Calculated properties

| Crystal | Symmetry | Case | Theory | Remark | Maximum zone-center phonon frequency (no LO-TO splitting) [cm-1] | lab value |
|---|---|---|---|---|---|---|
| hexagonal CsMgCl3 | P63/mmc | -0.75% uniaxial strain along [0001] | DFT-PBE | without LO-TO splitting | 366 | - |
| Si-III | - | (001)-plane biaxial strain: -2% | DFT-PBE | without LO-TO splitting | 476 | unstrained Si (Fd-3m): highest zone-centre phonon = 523 cm⁻¹ (298 K, Raman scattering) |
| LaCuOSe | P4/nmm, No. 129 | cell parameters taken from LaCuOTe | PET-OMAD-S+D3(BJ) (machine-learned potential) | doubtful: it relaxed to a cell whose proportions differ from the given one's by over 8%; without LO-TO splitting | 370 | - |
| NbMo3 | R-3m, No. 166 | - | PET-OMAD-S (machine-learned potential) | without LO-TO splitting | 259 | - |
| LiNbO3-type MgTiO3 | R3c | - | rigid-ion Morse (force field) | without LO-TO splitting | 822 | MgTiO3 (R-3): highest zone-centre phonon = 714 cm⁻¹ (powder, 293 K, Raman spectroscopy) |
| Nb2RuPt | P4/mmm | - | MACE-MPA-0 (machine-learned potential) | without LO-TO splitting | 182 | - |
| hexagonal close-packed Ir | - | under an applied pressure of 10 GPa | MEAM (force field) | without LO-TO splitting | 290 | - |
| V6PtSi | Pm-3, No. 200 | ε_biax = -2.25% in the (001) plane, all other strains zero | DFT-PBE | without LO-TO splitting | 357 | - |
| BN | Fmm2, No. 42 | - | r2SCAN+rVV10 | without LO-TO splitting | 1364 | BN (hexagonal, AA' stacking, P63/mmc): highest zone-centre phonon = 1366 cm⁻¹ (Raman spectroscopy) |
| ordered Si1.5Ge1.5N4 | R3, No. 146 | - | PET-OMat-S+D3(BJ) (machine-learned potential) | without LO-TO splitting | 901 | - |
| beta-Ge3N4 | P63/m, No. 176 | - | DFT-PBEsol | without LO-TO splitting | 890 | Ge3N4 (Fd-3m): highest zone-centre phonon = 856 cm⁻¹ (powder, Raman spectroscopy) |
| Cu2WS4 | - | ultrathin sheet, in-plane ε_xx = ε_yy = +1% | PET-OMat-S (machine-learned potential) | without LO-TO splitting | 442 | - |
| InGaSb2 | P3m1 | at 6 GPa | DFT-PBEsol | without LO-TO splitting | 234 | - |
| SrHfSb2Te2 | P4mm, No. 99 | (100)-plane biaxial strain: -1.5% | PET-OMAD-S+D3(BJ) (machine-learned potential) | without LO-TO splitting | 172 | - |
| ordered Y3Sc0.5Ga0.5N4 | R-3m, No. 166 | - | PET-OMAD-S (machine-learned potential) | without LO-TO splitting | 588 | - |
| Al2Cu | P-3m1, No. 164 | (0001)-plane biaxial strain: -1% | DFT-r2SCAN | without LO-TO splitting | 357 | - |
| cubic Ag2O | - | - | PET-MAD-S 1.6 (machine-learned potential) | without LO-TO splitting | 542 | highest zone-centre phonon = 540 cm⁻¹ (powder, 300 K, far-infrared absorption) |
| TiWO5 | I4mm | - | PET-OMAD-S (machine-learned potential) | without LO-TO splitting | 1010 | - |
| ordered In0.5Ga0.5N | R-3m, No. 166 | under an applied pressure of 16 GPa | r2SCAN+D3(BJ) | without LO-TO splitting | 662 | - |
| ordered Cd0.5Zn0.5Se | P3m1, No. 156 | under an applied pressure of 4 GPa | PET-MAD-S 1.6 (machine-learned potential) | without LO-TO splitting | 231 | - |
| Mn3Fe8Co | R32, No. 155 | - | PET-OMat-S (machine-learned potential) | without LO-TO splitting | 301 | - |
| rock-salt LaTe | Fm-3m, No. 225 | - | DFT-PBEsol | without LO-TO splitting | 156 | - |
| ordered HgS0.6Se0.4 | R3m, No. 160 | - | PET-MAD-S 1.6 (machine-learned potential) | without LO-TO splitting | 263 | - |
| NiAs-type NiTe | P63/mmc, No. 194 | - | DFT-PBEsol | without LO-TO splitting | 214 | - |
| ScBiSe2Te | - | ultrathin sheet | DFT-PBEsol | without LO-TO splitting | 250 | - |
| InBN2 | P3m1, No. 156 | - | PET-MAD-S 1.6 (machine-learned potential) | without LO-TO splitting | 1158 | - |
| InN | - | under an applied pressure of 1.5 GPa | GFN1-xTB (tight binding) | without LO-TO splitting | 441 | InN (F-43m): highest zone-centre phonon = 457 cm⁻¹ (film, Raman scattering) |
| ordered PbHf0.5Ti0.5O3 | Pmm2, No. 25 | - | SevenNet-l3i5 (machine-learned potential) | without LO-TO splitting | 688 | - |
| MnZnOS | P3m1 | -2.25% uniaxial strain along [0001] | DFT-PBE | without LO-TO splitting | 439 | - |
| ScNbO4 | P21/c | - | MACE-MPA-0 (machine-learned potential) | without LO-TO splitting | 750 | - |
| CaH2 | Fm-3m, No. 225 | under an applied pressure of 4.5 GPa | vdW-DF-C09 | without LO-TO splitting | 1058 | - |
| ordered BaHf0.5Ti0.5O3 | Fm-3m, No. 225 | - | DFT-PBEsol | without LO-TO splitting | 780 | - |